First-principles data

[LDA] MnZn3Se4 (P-43m): V/N = 21 Å^3/atom
[r2SCAN] GaAl3N3As (Pm): V/N = 13 Å^3/atom
[PBEsol] CdNbPt2 (P4/mmm): V/N = 16 Å^3/atom
[r2SCAN] IrNiGe4 (P4/mmm): V/N = 16 Å^3/atom
[r2SCAN] Ca3Al2GaSi2TaO14 (C2): V/N = 12 Å^3/atom
[LDA] fluorite-type nickel disilicide, +1% isotropic strain within the (001) plane: V/N = 13 Å^3/atom [experimental value: unstrained NiSi2 (Fm-3m): volume 13.17 Å³/atom (diffraction)]
[MACE-MPA-0 (machine-learned potential)] SiCO4 (P1): V/N = 12 Å^3/atom
[HSE06+D3(BJ)] copper(II) selenite (CuSeO3) (P-1), 8 GPa (remark: not the ground state): V/N = 11 Å^3/atom [experimental value: CuSeO3 (P21/c) at ambient pressure: volume 13.36 Å³/atom (diffraction)]
[r2SCAN] PtMgIn (F-43m): V/N = 21 Å^3/atom
[HSE06] Mg2LaZn2 (I4/mmm), -2% biaxial strain in the (110) plane: V/N = 23 Å^3/atom
[SG4] BaPdIn (P-6m2): V/N = 29 Å^3/atom
[PBEsol] InGa5P6 (P31m): V/N = 21 Å^3/atom
[PBEsol] Li2MgCdN2 (R3m): V/N = 11 Å^3/atom
[WC] Sr2AuP (Fm-3m): V/N = 25 Å^3/atom
[r2SCAN] KRbMgZn2Se4 (Cm): V/N = 26 Å^3/atom
[PET-OMat-S (machine-learned potential)] PdNiSn4 (R-3m): V/N = 22 Å^3/atom
[WC] Cs2AgAuTiS4 (C222), at 2 GPa: V/N = 25 Å^3/atom
[PBEsol] ordered Sn0.5Si0.125Ge0.375 (R3m): V/N = 28 Å^3/atom
[Stillinger-Weber (force field)] Hg3Zn3Se2S2Te2 (Cm): V/N = 26 Å^3/atom
[PBEsol+D3] AgInGeS4 (I-4): V/N = 23 Å^3/atom
[mBEEF] InB3P2Sb2 (P-4m2): V/N = 18 Å^3/atom
[PET-OMAD-S (machine-learned potential)] scandium arsenate (ScAsO4) (Cmmm): V/N = 11 Å^3/atom
[r2SCAN+D3(BJ)] MgLaPdAg (R3m): V/N = 22 Å^3/atom
[HSE06] CsRb2LiF4 (Imm2): V/N = 21 Å^3/atom